Simulation summary

When Rb4OIBr in I4mm is calculated with the RPA on the volume (on PBEsol's orbitals), the volume by the RPA is 37.61 Å³ per atom.
We ran the RPA on the volume (on PBEsol's orbitals) on layered LiCoO2 in R-3m, rhombohedral and found that its volume by the RPA is 8.11 Å³ per atom. In experiments on LiCoO2 (R-3m), the volume is 8.04 Å³/atom (298 K, diffraction).
When NaRhGeO4 in Imma, orthorhombic is calculated with the RPA on the volume (on PBEsol's orbitals), the volume by the RPA is 11.33 Å³ per atom.
We ran the RPA on the volume (on PBEsol's orbitals) on Fr2CdSnTe4 in I-42m and found that its volume by the RPA is 40.08 Å³ per atom.